Calculated properties

orthorhombic Cd31ReTe24Se8 [Cmm2] by r²SCAN+rVV10 => calculated VBM–CBM gap 0.42 eV
monoclinic Nd4TeSe5 [P21/m] by r²SCAN+rVV10 (remark: 4f levels left out) => calculated VBM–CBM gap 0.33 eV
In2P3N7 [Cmc21] by HSE06 => calculated VBM–CBM gap 1.28 eV
orthorhombic LuCdAsSe [Pnma] by r²SCAN+rVV10 => calculated VBM–CBM gap 1.35 eV
rhombohedral WTe2 [R3m] by HSE06 => calculated VBM–CBM gap 1.38 eV [experiment: WTe2 (1T' monolayer, Pmn21): band gap = 0.06 eV (monolayer, film, ARPES)]
triclinic GdY2Sc2ZrO12 [P1] by r²SCAN => calculated VBM–CBM gap 3.84 eV
tetragonal Y2RuPd [P4/mmm] by r²SCAN => calculated VBM–CBM gap 0.00 eV
Sr2AgReO6 [P21/c] by r²SCAN => calculated VBM–CBM gap 1.48 eV
orthorhombic AcScS3 [Pnma] by HSE06 => calculated VBM–CBM gap 2.82 eV
orthorhombic LiAlW2N4 [Pnnm] by HSE06 => calculated VBM–CBM gap 1.31 eV
tetragonal Zr3SiO8 [I-42m] by an optimally tuned hybrid with spin-orbit coupling => calculated VBM–CBM gap 6.23 eV
orthorhombic HgAl4 [Cmcm] by r²SCAN => calculated VBM–CBM gap 0.00 eV